Calculated properties

Cu4 Ge1 Hg2 S8 Si1 (Amm2, no. 38) by LAK => hole conductivity effective mass (directional harmonic mean) 0.457 m_e
Ag2CuSiO4 (I-4) by DFT (r2SCAN) => D$_{calc}$ 5.985 g/cm3, average nearest-neighbour interatomic distance 1.856 Å, lattice parameter a 4.888 Å, c-axis lattice parameter 8.623 Å, average distance from the Cu site to its 4 nearest neighbors 1.970 Å
S3 Se1 Ta1 W1 (P3m1, no. 156) by LAK => density of electronic states g(E) within roughly 0.4 eV on either side of the Fermi level 0.325 states/eV per atom
C$_{14}$H$_{14}$N$_{4}$O$_{6}$ (P$\bar{1}$, no. 2) by rVV10 (remark: without LO-TO splitting) => top zone-centre optical mode 3320 cm⁻¹
RaAg2SiS4 (I222) by DFT (r2SCAN) => hole conductivity effective mass (directional harmonic mean) 0.477 m_e
PbVO3 (P21/m) by hybrid DFT (HSE06) => largest local spin magnetic moment μ$_{spin}$ 1.022 μB
Ca1 N6 (P2$_{1}$/m, no. 11) by DFT (PBEsol) => low-frequency dielectric constant 9
PbSnO3 (Fd-3m), at 4 GPa by r2SCAN+SOC => theoretical band gap 0.0 eV [experiment: PbSnO3 (Fd-3m) at ambient pressure: band gap 2.8 eV (powder, UV-vis diffuse reflectance)]